Calculated properties

Cu3OI [Pm-3m]
functional: MACE-MPA-0 (machine-learned potential)
E_f: -0.07 eV/atom

NaNCO [R3m], (0001)-plane biaxial strain: -1%
functional: SevenNet-0 (machine-learned potential)
energy relative to the unstrained structure: 0.400 meV atom⁻¹
mean biaxial stress (tension positive): -0.442 GPa

stishovite (SiO2), under an applied pressure of 16 GPa
functional: DFT (PBEsol)
volume: 7.5 Å³/atom
lab value: SiO2 (P42/mnm) at ambient pressure: volume = 7.75 Å³/atom (diffraction)

B1 LaAs
functional: SCAN
remark: doubtful: the gap is so narrow that the bands may be crossed or inverted
calculated Eg: 0.04 eV